Computed values

vdW-DF2 predicts that Sn3Si5GeC3 (Cm) (+1.5% biaxial strain in the (001) plane) has a volume of 20 Å³ per atom.
MS1 gives Bi1 In2 O8 W1 (Cmmm) a volume of 13 Å³ per atom.
DFT (r2SCAN) predicts that Mg1 O1 Y3 (Pm-3m) has a volume of 23 Å³ per atom.
optB88-vdW predicts that C4 Hf1 Nb1 Si2 (P3m1) (-2.25% biaxial strain in the (0001) plane) has a volume of 12 Å³ per atom.
r2SCAN+SOC gives ordered In$_{0.5}$Al$_{0.25}$Ga$_{0.25}$S (I-42m) a volume of 23 Å³ per atom.
DFT (r2SCAN) gives TiRuAl2 (I-4m2) a volume of 14 Å³ per atom.
optB86b-vdW gives Br3 Ca1 P1 Zn2 (Pm) a volume of 27 Å³ per atom.
r2SCAN+D3(BJ)-ATM gives Mo3 Nb4 Pt1 (Pmmm) a volume of 17 Å³ per atom.
DFT (r2SCAN) gives Hf3 O8 Si1 (P-43m) a volume of 10 Å³ per atom.
r2SCAN+D3(BJ) gives O2 Pt1 (R-3m) a volume of 12 Å³ per atom.
PET-OMat-S (machine-learned potential) gives Mg1 S6 Sr5 (C2/m) (-1.2% uniaxial strain along [010]) a volume of 26 Å³ per atom.
SCAN+rVV10 predicts that anatase (TiO$_2$) has a volume of 11 Å³ per atom. As measured, TiO2 (I41/amd) has a volume of 11.36 Å³/atom (diffraction).
hybrid DFT (HSE06) gives In5PAs2Sb2 (C2/m) a volume of 25 Å³ per atom.
DFT (r2SCAN) gives La1 Si2 Sr1 (Pmc2$_1$) a volume of 27 Å³ per atom.
HISS predicts that MnCoNiMg (F-43m) (remark: doubtful) has a volume of 14 Å³ per atom.
PET-OMAD-S (machine-learned potential) gives TiIrCu (Cmcm) a volume of 14 Å³ per atom.
DFT (r2SCAN) predicts that Sc1 Se1 (P-6m2) has a volume of 21 Å³ per atom. Experiment gives Sc1 Se1 (Fm-3m) a volume of 20.09 Å³/atom (diffraction).
DFT (r2SCAN) predicts that Rb2AgInCl6 double perovskite (#225) has a volume of 28 Å³ per atom.
DFT (r2SCAN) gives Pb3 Se2 Sn2 Te3 (R3m) (-0.8% uniaxial strain along [1-100]) a volume of 32 Å³ per atom.
DFT (r2SCAN) predicts that Ba3 Bi2 (P-3m1) has a volume of 47 Å³ per atom.
DFT (PBEsol) predicts that In5Sb3As2 (C2) has a volume of 32 Å³ per atom.
DFT (r2SCAN) gives Zn2AsBr (I-42d) a volume of 25 Å³ per atom.
PET-MAD-S 1.6 (machine-learned potential) gives In2 S1 Si1 (R-3m) a volume of 22 Å³ per atom.
hybrid DFT (HSE06) gives As1 Cu1 Ge1 Se1 (R3m) a volume of 22 Å³ per atom.
AM05 predicts that C1 Ta2 (R-3m) has a volume of 14 Å³ per atom. Experiment gives C1 Ta2 (P-3m1) a volume of 13.77 Å³/atom (293 K, diffraction).
DFT (PBEsol) predicts that Ge1 Se3 Sn2 (P3m1) (+0.8% biaxial strain in the (11-20) plane) has a volume of 25 Å³ per atom.
TM predicts that Ag1 Mo1 Ni2 (I4/mmm) has a volume of 13 Å³ per atom.
SCAN predicts that Sn3Si5 (P-43m) has a volume of 25 Å³ per atom.
DFT (PBEsol) predicts that Nb2WZn (P4/mmm) has a volume of 16 Å³ per atom.
DFT (r2SCAN) gives Hg1 Pb1 S3 Te2 Zn3 (Cm) a volume of 26 Å³ per atom.
HISS predicts that InAl3N2As2 (P3m1) (at 10 GPa) has a volume of 16 Å³ per atom.
DFT (PBEsol) predicts that Ni3 O4 Pd1 (Fmmm) has a volume of 10 Å³ per atom.